perovskite HoVO3: calculated and measured properties

Volume
- calculated, r2SCAN+U: 11.08 Å³/atom
- calculated, DFT-HSE06: 11.08 Å³/atom
- calculated, r2SCAN+U+rVV10: 10.98 Å³/atom
- calculated, r2SCAN+rVV10: 11.02 Å³/atom
- calculated, DFT-r2SCAN: 11.07 Å³/atom
- expt.: 11.35 Å³/atom (diffraction)